Calculated properties

## CoAl₃(111) (space group Pm-3m), thickness t = 8.7 Å
DFT (PBE) results
density of states within about 0.2 eV of the Fermi level: 0.552 states/eV per atom

## cadmium germanium phosphide(11-20) (space group R3m), thickness t = 6.0 Å
DFT (PBEsol) results
work function: 5.21 eV

## rhodium
MACE-MPA-0 (machine-learned potential) results
volume: 14.1 Å³ per atom
measured: volume = 13.75 Å³/atom (diffraction)

## palladium silicide (space group P31m), point defect Al(Si) (site 2 of 2), 1/9 substitution
DFT (PBEsol) results
lattice constant a: 6.462 Å
lattice constant c: 3.476 Å
mean distance from the doped site to its 9 nearest neighbours: 2.505 Å
change in volume per atom: 0.558 %

## Zr₂Sn₂GeC₃ (space group Cmm2)
DFT (PBE) results
remark: doubtful: the cell and its end members may not have kept one structure
energy of mixing from Sn4GeC3 and Zr4GeC3 in the P-43m structure: 46.29 meV/atom

## ordered SnS₁.₂₅Se₀.₇₅ (space group P1), point defect Se(S)⁰ (site 1 of 5), 24-atom simulation cell, with respect to the elemental phases
r2SCAN+rVV10 results
remark: doubtful: it includes the strain energy of another functional's geometry
formation energy: 0.27 eV

## NbSSe (space group P-6m2), Cl substituting for Se, 1 in 8
PBE+D3(BJ) results
substitution energy: -1.07 eV

## indium antimonide(110), thickness t = 6.8 Å
RPBE results
ionization energy: 4.33 eV
measured: ionisation energy = 4.77 eV (single crystal, (110) face, 300 K, p-type, 5e14 cm-3, photoelectric emission)

## NbMoN₂ (space group P-6m2), point defect Mo(Nb)⁰, 48 atoms per supercell
DFT (PBEsol) results
density of states within about 0.4 eV of the Fermi level: 0.546 states/eV per atom

## IrPdGe (space group P4/nmm), point defect V(Ir)⁰, 24 atoms per supercell
DFT (r2SCAN) results
remark: doubtful: the cell's symmetry or starting geometry may have kept it from a lower structure
mean outward shift of the defect site's first shell of neighbours: -0.064 Å
largest shift of a host atom: 0.248 Å

## MgZnCd₂F₈ (space group Immm)
PET-MAD-S 1.6+D3(BJ) (machine-learned potential) results
highest zone-centre vibration of the computed cell: 509.1 cm⁻¹
energy of mixing from MgCdF4 and ZnCdF4 in the Cmmm structure: 0.808 meV/atom

## NaNCO (space group R3m), point defect Hg(Na), 1/8 substitution
hybrid DFT (HSE06) results
calculated gap between filled and empty levels: 1.036 eV
net spin moment of the cell: 1 μB
largest spin moment on one atom: 0.448 μB

## MgPb(10-10) (space group R-3m), thickness t = 9.3 Å
DFT (PBE) results
surface energy: 0.46 J/m²

## Cd₃SSeTe(100) (space group Imm2), thickness t = 4.4 Å
DFT (PBE) results
mean distance to the nearest neighbour: 2.579 Å
distance between the film's outermost nuclei: 4.343 Å
shortest distance between two atoms: 2.476 Å

## Ga₆P₃SbAs₂ (space group C2)
PBE0 results
remark: doubtful: it includes the strain energy of another functional's geometry
energy of mixing from Ga2PSb and Ga2PAs in the P-4m2 structure: 4.542 meV/atom

## Al₅BN₆ (space group P-62m)
rev-vdW-DF2 results
remark: doubtful: the cell and its end members may not have kept one structure
energy of mixing from BN and AlN in the P-6m2 structure: 131.3 meV/atom